Crystal & Space group & System & observed & Method & Remark & Result \\
\hline
ThGa₂ & P6/mmm, No. 191 & Ta_Th, site fraction 1/8 & - & MACE-MPA-0 (machine-learned potential) & - & energy of substitution 3.29 eV \\
Zr₂PbSiO₈ & I-4m2, No. 119 & - & - & PBEsol & doubtful & hole effective mass mh* harmonically averaged over directions 1.495 m_e \\
In₂GaP₃ & P3m1, No. 156 & Ga_P⁰ (next to 1 Ga and 3 In), relative to the pure elements, supercell of 24 atoms & - & MACE-MPA-0+D3(BJ) (machine-learned potential) & - & defect formation energy 1.41 eV \\
tantalum carbide & F-43m, No. 216 & (110) surface, film thickness 8.4 Å & - & PBEsol & - & calculated band gap 0.00 eV \\
Co₃Si₂ & P-6m2, No. 187 & (11-20) surface, film thickness 5.6 Å & - & LDA & doubtful: it includes the strain energy of another functional's geometry & surface energy σ 2.30 J/m² \\
Cu3Sn & P63/mmc & (0001) surface, 4.3 Å film & - & PBEsol & - & vacuum work function 4.49 eV \\
half-Heusler TiPtGe & - & Tiᵢ⁰, relative to the pure elements, supercell of 48 atoms & - & r²SCAN & - & defect formation energy 1.26 eV \\
Hf2Se3Te & P21/m & neutral O interstitial, 24-atom cell, from the pure elements & - & r²SCAN+rVV10 & doubtful: it includes the strain energy of another functional's geometry & defect formation energy -2.21 eV \\
zabuyelite (lithium carbonate) & - & (001) surface, film thickness 5.8 Å & - & PBEsol & - & electron affinity 0.88 eV \\
silver tantalate & R-3c, No. 167 & (11-20) surface, film thickness 8.2 Å & - & PET-OMat-S (machine-learned potential) & - & surface energy σ 0.87 J/m² \\
Pt10GaAlP2 & Pmmm & neutral Al-on-Pt antisite (site 4 of 4), 28-atom cell, from the pure elements & - & SevenNet-0 (machine-learned potential) & - & defect formation energy -1.48 eV \\
HfZrAs₃Se & Cmm2, No. 35 & ε_biaxial = +3%, strain plane (110) in the ordered-cell basis & - & LDA & - & DOS near EF (about ±0.4 eV) 0.233 states/eV per atom \\
In₃AlO₆ & R3, No. 146 & Zr_Al, site fraction 1/4 & - & PBEsol & - & calculated largest spacing between adjacent energy levels near the Fermi level 1.360 eV; calculated electronic gap between occupied and empty levels 0.000 eV \\
Sn2Ge5Si & P3m1 & Ga substituting for Ge (site 4 of 5), 5% Ga & - & PBE & - & calculated electronic gap between occupied and empty levels 0.000 eV \\
NbMoS₃Se & P3m1, No. 156 & - & - & PBE+D3(BJ) & - & heat of formation -1.00 eV/atom \\
HfMn3Fe3Si4Ge2 & P1 & - & - & r²SCAN & not the ground state & magnetization M 0.87 μ_B/atom \\
cadmium indium selenide & I-42m, No. 121 & (101) surface, film thickness 10.4 Å & bulk CdIn2Se4 (pseudocubic, P-42m): band gap = 1.61 eV (300 K, indirect, optical) & HSE06@PBE & - & calculated band gap 1.80 eV \\
InGa₃Se₃S & P3m1, No. 156 & - & - & LDA & - & calculated largest spacing between adjacent energy levels near the Fermi level 0.505 eV; calculated electronic gap between occupied and empty levels 0.505 eV \\
1T'-molybdenum ditelluride & - & - & - & WC & - & DOS near EF (about ±0.4 eV) 0.374 states/eV per atom \\
PtIrGeSi & Pmn2₁, No. 31 & (100) surface, film thickness 7.2 Å & - & PET-OMAD-S (machine-learned potential) & - & surface energy σ 1.81 J/m² \\
SnCdTe₂ & R-3m, No. 166 & Snᵢ⁰, 28-atom supercell & - & r²SCAN & - & DOS near EF (about ±0.4 eV) 0.206 states/eV per atom \\
RbSr₃AsSe₂ & P4/mmm, No. 123 & Sn_As, site fraction 1/4 & - & PBEsol & - & energy of substitution 1.57 eV \\
CoCu & P2/m, No. 10 & - & - & WC & - & DOS near EF (about ±0.2 eV) 0.856 states/eV per atom; spin polarisation in the vicinity of the Fermi level -60.43 %; maximum site-projected spin moment 1.569 Bohr magnetons \\
L12 Fe₃Pt & - & (111) surface, film thickness 8.6 Å & - & PBE & - & DOS near EF (about ±0.2 eV) 1.255 states/eV per atom; spin polarisation in the vicinity of the Fermi level -71.50 %; maximum site-projected spin moment 2.856 Bohr magnetons \\
Mg₂CdO₃ & Immm, No. 71 & (010) surface, film thickness 9.0 Å & - & PBE0@PBE & - & electron affinity 2.68 eV \\
In₃GaP₄ & P-43m, No. 215 & V_Ga⁰, relative to the pure elements, supercell of 32 atoms & - & PBEsol & - & defect formation energy 4.45 eV \\
fcc nickel & - & - & ordered moment = 0.62 μB (for Ni, neutron scattering) & LDA & - & DOS near EF (about ±0.2 eV) 1.666 states/eV per atom; mean magnitude of the group velocity on the Fermi surface 2.861 10⁵ m/s; spin polarisation in the vicinity of the Fermi level -79.38 %; maximum site-projected spin moment 0.661 Bohr magnetons \\
WMoTe₄ & P-6m2, No. 187 & Bi_W, biaxial ε∥ = -1.6% on (0001), doping level 1/4 & - & rev-vdW-DF2 & doubtful & energy of substitution 2.66 eV \\
NaInTe₂ & I4/mcm, No. 140 & (101) surface, film thickness 8.1 Å & - & PBEsol+D3(BJ) & doubtful: it includes the strain energy of another functional's geometry & surface energy σ 0.72 J/m² \\
Sn₃Si & Fmm2, No. 42 & - & - & r²SCAN & - & modulus of rigidity (Hill average) 25.19 GPa; Young's modulus (Voigt–Reuss–Hill average) 64.14 GPa; ΔH_mix from the I4/mmm end members Si and Sn 92.39 meV per atom \\
YSc₂N₃ & P-3m1, No. 164 & (10-10) surface, film thickness 11.3 Å & - & MACE-MPA-0 (machine-learned potential) & - & surface energy σ 2.38 J/m² \\
HZO & Pmmn, No. 59 & (010) surface, film thickness 5.4 Å & - & revPBE & doubtful: it includes the strain energy of another functional's geometry & surface energy σ 1.43 J/m² \\